First-principles data

GGA-PBEsol predicts that Ni2GeSi in Pmn21 has a maximum distance from Ge to its first-shell neighbors of 2.746 Å.
GGA-PBEsol predicts that MgZnO2 in I-42d has a cell length a of 4.542 Å, a c-axis lattice parameter of 9.192 Å, a density of 4.262 g/cc, an average distance from each atom to its closest neighbor of 1.971 Å, a minimum distance from Zn to its nearest neighbors of 1.981 Å and a maximum distance from Zn to its first-shell neighbors of 1.981 Å.
GGA-PBE gives As4 Nd1 Ni3 Rh3 in P$\bar{6}$m2 a ΔE$_f$ of -0.58 eV per atom.
r²SCAN predicts that In1 O3 Sc1 in P6$_3$/mmc (with the lattice vectors of ScGaO$_3$) has a hole effective mass (harmonic mean over directions) of 1.259 m_0.
GGA-PBEsol predicts that HfZrTi2O8 in C222 has a cell length a of 5.491 Å, a lattice parameter b of 10.09 Å, a c-axis lattice parameter of 5.492 Å, a density of 5.389 g/cc, an average distance from each atom to its closest neighbor of 1.979 Å and a minimum distance from O to its nearest neighbors of 1.967 Å.
rev-vdW-DF2 gives BiInSb2Te6 in R3m a V/N of 32.8 Å³ per atom.
WC gives alpha′-Ag$_3$In in Pm$\bar{3}$m a ν (Hill average) of 0.382, a longitudinal sound velocity v$_l$ (polycrystalline) of 3.723 km s⁻¹, a polycrystalline transverse sound velocity of 1.629 km s⁻¹ and an elastic Debye temperature θ$_D$ of 208.7 K.
GFN1-xTB (tight binding) gives C1 Si15 in Amm2 a V/N of 20.3 Å³ per atom.
optB88-vdW predicts that a sheet of PtO2 has a valence band maximum below the vacuum level of 7.41 eV.
When FeSi (P213) is measured, the highest zone-centre phonon is 436 cm⁻¹ (cubic B20, Raman scattering). SevenNet-0 (machine-learned potential) gives epsilon-FeSi (remark: without LO-TO splitting) a highest phonon wavenumber at q = 0 (without LO–TO splitting) of 398 cm⁻¹.
PW91 gives Hf3Co2Si3 in Cmcm a density of states within about 0.4 eV of the Fermi energy of 0.713 states/eV per atom.
MACE-MPA-0 (machine-learned potential) predicts that Mo1 O12 W3 in P4 ((001)-plane biaxial strain: +1.5%, cell clamped out of plane) has a wavenumber of the lowest-lying optical phonon at the Brillouin zone centre (negative if imaginary) of -169.1 cm⁻¹.
GGA-PBE gives EuSnN2 in P3m1 (-2% biaxial strain in the (10-10) plane) a c-axis lattice parameter of 5.909 Å, a density of 6.858 g/cc, an average distance from each atom to its closest neighbor of 2.161 Å, a minimum distance from Eu to its nearest neighbors of 2.313 Å, a maximum distance from Eu to its first-shell neighbors of 2.488 Å and an ε$_{zz}$ (z normal to the (10$\bar{1}$0) plane) of 2.450 %.
GGA-PBEsol gives CaCu$_2$Ge$_2$ in #139 (on the lattice of CeCu2Ge2) a density of states within about 0.2 eV of the Fermi energy of 0.296 states/eV per atom.
SevenNet-l3i5 (machine-learned potential) gives Fe2 Sc1 Ta1 in Fm$\bar{3}$m a B$_0$ of 174 GPa.
r²SCAN predicts that K2 Mo1 O6 Ti1 in P4/mmm (under 10 GPa pressure) has a relative change in volume ΔV/V$_0$ of -4.942 %.
GFN1-xTB (tight binding) gives 4H-Ge in P63/mmc (+3.6% shear strain between [1-100] and [11-20]) a wavenumber of the lowest-lying optical phonon at the Brillouin zone centre (negative if imaginary) of 40.85 cm⁻¹.
GGA-PBEsol gives Li2AgF6 in P42/mnm a V/N of 11.2 Å³ per atom.
HSE06@PBE gives YSeH in P-6m2 (+2.4% uniaxial strain along [11-20]) a calculated minimum direct band gap of 2.662 eV.
GGA-PBE gives Al4 As1 P2 Sb1 in Pmm2 (+1% [100] uniaxial strain) (remark: without LO-TO splitting) a highest phonon wavenumber at q = 0 (without LO–TO splitting) of 387 cm⁻¹.
r²SCAN predicts that Al1 V1 in P4/mmm has a V/N of 14.2 Å³ per atom.
r²SCAN predicts that Hg6S5Se in C2/m (remark: doubtful) has a density of states within about 0.4 eV of the Fermi energy of 0.318 states/eV per atom.
r²SCAN gives Co2 F1 N1 in P$\bar{4}$m2 (remark: doubtful: it includes the strain energy of another functional's geometry) a ΔE$_f$ of -0.43 eV per atom.
In experiments on HfSe2 (CdI2 type, P-3m1) at ambient pressure, the band gap is 1.13 eV (indirect, optical absorption). HSE predicts that HfSe2 in P42/nmc (at 0.5 GPa) has a calculated energy band gap of 0.83 eV.
PET-OMat-S (machine-learned potential) gives Cr1 Mg2 Mo1 O8 in Amm2 a V/N of 13.2 Å³ per atom.
Experiment gives Co (P63/mmc) an ordered moment of 1.71 μB (powder, for Co). r²SCAN predicts that hcp Co in P6$_3$/mmc has a density of states within about 0.2 eV of the Fermi energy of 0.788 states/eV per atom, a spin polarization near E$_F$ of -68.64 % and a max. atomic spin moment m$_s$ of 1.771 μ_B.
DFT-LDA predicts that Cu1 Se1 in P4/nmm (-0.8% [110] uniaxial strain) has a density of states within about 0.2 eV of the Fermi energy of 0.667 states/eV per atom and an avg. Fermi velocity v$_F$ of 4.796 10⁵ m/s.
DFT-LDA predicts that C6 Ge1 Si5 in P3m1 (+1.5% [11$\bar{2}$0] uniaxial strain) has a calculated energy band gap of 1.44 eV.
rigid-ion Morse (force field) gives ZrTiO4 in I-4m2 (+1% uniaxial strain along [110]) a V/N of 12.9 Å³ per atom.
SevenNet-l3i5 (machine-learned potential) predicts that Ta1 W6 in Fmmm (remark: without LO-TO splitting) has a highest phonon wavenumber at q = 0 (without LO–TO splitting) of 191 cm⁻¹.
Experiment gives Cs (Im-3m) a volume of 110.45 Å³/atom (5 K, diffraction). GGA-PBEsol predicts that Cs in Im-3m has a V/N of 108.5 Å³ per atom.
GGA-PBEsol gives Cs2 F6 Li1 Mo1 in Fm$\bar{3}$m a max. atomic spin moment m$_s$ of 2.500 μ_B.